Computed values

We ran Boltzmann equation in r2SCAN+U on 2H-cuprous chromite (temperature: 300, grain: 1000) (remark: without scattering by spins) and found that its r2SCAN+U BTE lattice thermal conductivity κ_lat at 300 K, averaged over x, y and z is 69.20 W/(m K), its r2SCAN+U BTE phonon thermal conductivity κph in the direction of poorest heat conduction at 300 K is 63.89 W/(m K), its ratio of maximum to minimum directional lattice thermal conductivity at 300 K from the Boltzmann transport equation with r2SCAN+U is 1.25 and its average lattice thermal conductivity at 300 K for a grain size of 1000 nm (BTE, r2SCAN+U) is 50.24 W/(m K). In experiments on CuCrO2 (R-3m), the thermal conductivity is 5.5 W/(m K) (polycrystal, 300 K).
We ran Boltzmann equation in r2SCAN+U on CsCuO2 (Cmcm) (temperature: 300) and found that its r2SCAN+U BTE lattice thermal conductivity κ_lat at 300 K, averaged over x, y and z is 4.67 W/(m K), its r2SCAN+U BTE phonon thermal conductivity κph in the direction of poorest heat conduction at 300 K is 1.13 W/(m K), its ratio of maximum to minimum directional lattice thermal conductivity at 300 K from the Boltzmann transport equation with r2SCAN+U is 10.29, its average phonon linewidth-to-frequency ratio at 300 K from the Boltzmann transport equation with r2SCAN+U is 4.08 % and its relative contribution of phonon coherences to the lattice thermal conductivity at 300 K (BTE, r2SCAN+U) is 6.04 %.
When SrCu10O6 (Aea2) (temperature: 300) is calculated with Boltzmann equation in r2SCAN+U, the r2SCAN+U BTE lattice thermal conductivity κ_lat at 300 K, averaged over x, y and z is 0.97 W/(m K), the r2SCAN+U BTE phonon thermal conductivity κph in the direction of poorest heat conduction at 300 K is 0.84 W/(m K), the ratio of maximum to minimum directional lattice thermal conductivity at 300 K from the Boltzmann transport equation with r2SCAN+U is 1.31, the mean relative phonon linewidth at 300 K (r2SCAN+U) is 3.8 % and the r2SCAN+U coherence fraction κC/(κP + κC) at 300 K is 43 %.
We ran Boltzmann equation in r2SCAN+U on alpha-vanadyl sulfate (P4/n) (temperature: 300) (remark: without scattering by spins) and found that its r2SCAN+U BTE lattice thermal conductivity κ_lat at 300 K, averaged over x, y and z is 8.19 W/(m K), its smallest eigenvalue of the κ_lat tensor (r2SCAN+U, T = 300 K) is 3.99 W/(m K) and its lattice thermal conductivity anisotropy κ_max/κ_min at 300 K (r2SCAN+U) is 2.6.
We ran Boltzmann equation in r2SCAN+U on BaCu3O4 (Cmmm) (temperature: 300) (remark: without scattering by spins) and found that its r2SCAN+U BTE lattice thermal conductivity κ_lat at 300 K, averaged over x, y and z is 5.64 W/(m K), its smallest eigenvalue of the κ_lat tensor (r2SCAN+U, T = 300 K) is 2.98 W/(m K) and its lattice thermal conductivity anisotropy κ_max/κ_min at 300 K (r2SCAN+U) is 2.4.
When KCuO2 (potassium cuprate(III)) (Immm) (temperature: 300) is calculated with Boltzmann equation in r2SCAN+U, the r2SCAN+U BTE lattice thermal conductivity κ_lat at 300 K, averaged over x, y and z is 5.92 W/(m K), the smallest eigenvalue of the κ_lat tensor (r2SCAN+U, T = 300 K) is 2.07 W/(m K), the lattice thermal conductivity anisotropy κ_max/κ_min at 300 K (r2SCAN+U) is 6.1, the mean relative phonon linewidth at 300 K (r2SCAN+U) is 2.6 % and the relative contribution of phonon coherences to the lattice thermal conductivity at 300 K (BTE, r2SCAN+U) is 4.34 %.
When chalcocyanite (copper sulfate) (temperature: 300) is calculated with Boltzmann equation in r2SCAN+U (remark: without scattering by spins), the r2SCAN+U BTE lattice thermal conductivity κ_lat at 300 K, averaged over x, y and z is 2.28 W/(m K), the smallest eigenvalue of the κ_lat tensor (r2SCAN+U, T = 300 K) is 2.03 W/(m K) and the lattice thermal conductivity anisotropy κ_max/κ_min at 300 K (r2SCAN+U) is 1.3.
When RbCoMnO4 (P21/m) (temperature: 300) is calculated with Boltzmann equation in r2SCAN+U (remark: without scattering by spins), the r2SCAN+U BTE lattice thermal conductivity κ_lat at 300 K, averaged over x, y and z is 21.10 W/(m K) and the smallest eigenvalue of the κ_lat tensor (r2SCAN+U, T = 300 K) is 3.35 W/(m K).